| Compound | Symmetry | System | Theory | Remark | Result | measured |
|---|---|---|---|---|---|---|
| GeSb2SeTe3 | R3m | - | rev-vdW-DF2 | - | a-axis lattice constant 4.231 angstrom; c 39.12 angstrom; D_calc 6.391 g cm⁻³; average nearest-neighbor distance 2.947 angstrom | - |
| AgCd2InSe4 | Cm | - | PBE | - | volume per atom 29 Å³/atom | - |
| PrCrSe3 | Pm-3m | - | PBEsol | - | calculated VBM–CBM gap 0.0 eV | - |
| Ga4PAs2Sb | P1 | P1 order with 60% unlike pairs | PBEsol | - | volume per atom 23 Å³/atom | - |
| PbCdTe2 | R-3m | +1.2% uniaxial strain along [0001] | r²SCAN | - | E_strained − E_unstrained 0.650 meV per atom; applied uniaxial stress (σ > 0 for tension) 0.560 GPa | - |
| TlI (thallium iodide) | - | 2D form | LDA | - | ionization potential 5.2 eV | - |
| CuTe (copper monotelluride) | P6_3/mmc | - | r²SCAN | - | heat of formation -0.1 eV per atom | CuTe (Pmmn): formation enthalpy = -0.13 eV/atom (298 K) |
| NbTi5O12 | C2/m | biaxially strained by -0.8% in the (001) plane | GFN1-xTB (tight binding) | - | E_strained − E_unstrained 1.095 meV per atom; mean in-plane stress σ∥ (positive = tensile) -2.266 GPa | - |
| ordered MoS0.5Se1.5 | - | 2D form | LDA | doubtful | ionization potential 5.7 eV | - |
| LaIn2 | Imma | - | r²SCAN | - | heat of formation -0.7 eV per atom | - |
| TaWMoS6 | P3m1 | - | r2SCAN+D3(BJ) | - | electronic DOS in a window of about ±0.2 eV centered on the Fermi energy 0.254 states/eV per atom | - |
| AlBN2 | Amm2 | - | optB88-vdW | doubtful | me* 0.51 m_e | - |
| ordered Ta0.5Nb0.5C | R-3m | - | PBE | - | electronic DOS in a window of about ±0.2 eV centered on the Fermi energy 0.344 states/eV per atom; mean magnitude of the group velocity on the Fermi surface 7.322 10⁵ m/s | - |
| LiNa5S6 | Amm2 | - | PET-MAD-S 1.6 (machine-learned potential) | without LO-TO splitting | top zone-centre optical mode 470 cm^-1 | - |
| half-Heusler YNiBi | - | biaxially strained by +1.5% in the (001) plane | revPBE | without LO-TO splitting | top zone-centre optical mode 169 cm^-1 | - |
| CsCl-type CoGa | - | - | PBEsol | - | electronic DOS in a window of about ±0.2 eV centered on the Fermi energy 0.645 states/eV per atom; mean magnitude of the group velocity on the Fermi surface 2.503 10⁵ m/s; largest atomic spin magnetic moment 0.001 μB | - |
| TiMoSi4 | P2_1/m | - | r²SCAN | - | electronic DOS in a window of about ±0.4 eV centered on the Fermi energy 0.403 states/eV per atom | - |
| L12 YPt3 | Pm-3m | - | PBE | - | volume per atom 17 Å³/atom | volume = 16.93 Å³/atom (diffraction) |
| InAlP2 | P-4m2 | -2% uniaxial strain along [001] | MACE-MPA-0 (machine-learned potential) | - | E_strained − E_unstrained 2.069 meV per atom; applied uniaxial stress (σ > 0 for tension) -1.384 GPa | - |
| auricupride (AuCu3) | - | biaxially strained by +0.8% in the (001) plane | r²SCAN | - | D_calc 12.27 g cm⁻³; average nearest-neighbor distance 2.638 angstrom; d_min(Au–first shell) 2.638 angstrom; d_max from Au to its first coordination shell 2.664 angstrom; relative change in the (001) interplanar spacing -1.151 % | - |
| ZrSiC2 | P6_3mc | +1.5% biaxial strain parallel to (0001), zero out-of-plane strain | GLLB-SC | - | me* 0.59 m_e | - |
| ordered AlP0.6As0.4 | R3m | -1% uniaxial strain parallel to [0001] | PBE | - | wavenumber of the lowest-lying optical phonon at the Brillouin zone centre (negative if imaginary) 59.92 cm^-1 | - |
| W2S3Te | Pmc21 | - | HSE06@PBE | - | calculated minimum direct band gap 1.714 eV | - |
| Si2GeO6 | C222 | +2% biaxial strain parallel to (010), zero out-of-plane strain | PBE+D3(BJ) | doubtful | hole effective mass mh* harmonically averaged over directions 4.481 m_e | - |